Computed values

formula & space group & case & theory & remark & result & experiment \\
\hline
Ca3NiPt2Cd3 & P-62m, hexagonal & - & r2SCAN & - & net spin moment 0.00 μB/atom & - \\
CeHg3Se2F6 & P321, trigonal & - & HSE06 & - & calculated band gap 1.70 eV & - \\
Sc3Ir3GeP2 & P-62m, hexagonal & - & r2SCAN & - & calculated band gap 0.00 eV & - \\
full-Heusler LiRhGa2 & - & - & r2SCAN, for the best-conducting or the mean polarisation & above a zero of ε1 at 2.12 eV that is too damped to count & lowest plasmon energy ħω_p (highest-conductivity or averaged polarization) 13.76 eV & - \\
CaZr2N3 & P-3m1 & - & phonons alone in PBEsol, at 300 K & - & 300 K mean free path of conduction electrons 4.9 nm & - \\
LiFeO2 & Fd-3m, cubic & - & r2SCAN+U & - & m*_DOS,e 1.20 mₑ; minimum CB to CB+1 separation ΔE_min around the CBM 0.00 eV; electron effective mass in the lightest direction 1.25 mₑ; electron effective mass in the heaviest direction 1.25 mₑ; interband spacing to the next-higher band at the electron band edge 0.00 eV; hole density-of-states effective mass 5.18 mₑ & - \\
SrMg3Tl & P4/nmm, tetragonal & wavelength: 300, thickness: 10 & PBEsol, from the optical spectrum & - & plasma frequency of the conduction electrons 3.48 eV & - \\
NaLuS2 & R-3m, rhombohedral & - & HSE06 & - & atomic volume 21.9 Å^3/atom & volume 21.69 Å³/atom (300 K, diffraction) \\